DFT results

formula	space group	system	method	remark	electron affinity χ [eV]	observed
zircon-type LuVO4	I41/amd	(110) surface, 5.0 Å film	HSE06	-	4.03	-
Zn3S2Se	R3m	(11-20) surface, 7.7 Å film	LDA	-	3.42	-
TlGaSeTe	R3m, no. 160	two-dimensional structure, 2-layer stack	rev-vdW-DF2	doubtful	4.19	-
tin silicide (SnSi$_3$)	P-3m1, no. 164	(10-10) facet, d$_{slab}$ = 7.0 Å, hydrogen termination	revTPSS	-	3.88	-
TiSiO$_4$ (titanium orthosilicate)	Cmmm, no. 65	(010) facet, thickness t = 9.5 Å	LDA	-	7.39	-
Li$_2$CaSiO$_4$ (lithium calcium silicate)	I-42m, no. 121	(100) facet, thickness t = 5.0 Å	BLYP+D3(BJ)	-	2.77	-
2H-silicon carbide	-	(10-10) facet, d$_{slab}$ = 10.7 Å, hydrogen termination	PBEsol	-	2.36	-
NaLiAsPN4	I-4	(100) surface, 12.4 Å film	HSE06@PBE	-	3.07	-
ZnTe	F-43m	(110) surface, 6.6 Å film	PBE	-	3.56	ZnTe (F-43m): electron affinity 3.53 eV
β-tin(IV) nitride	P6$_3$/m, no. 176	(0001) facet, thickness t = 6.9 Å	PBEsol	-	5.62	-
ZrTiO$_4$ (zirconium titanate)	P2/c, no. 13	(001) facet, thickness t = 7.7 Å	vdW-DF-C09	-	3.61	-
BiSbTe3	-	sheet	HSE03	-	4.51	-
Al$_2$AsSb	R3m, no. 160	(11-20) facet, thickness t = 12.6 Å	SCAN	-	4.30	-
GaS (gallium(II) sulfide)	P-6m2, no. 187	two-dimensional structure, 3-layer stack	LDA	-	4.04	-
SnGeSe$_4$	P2/m, no. 10	two-dimensional structure, 2-layer stack	r2SCAN+D3(BJ)	-	5.71	-
SnO2	P3121	(10-10) surface, 7.6 Å film	PW91	-	5.61	SnO2 (P42/mnm): electron affinity 4.8 eV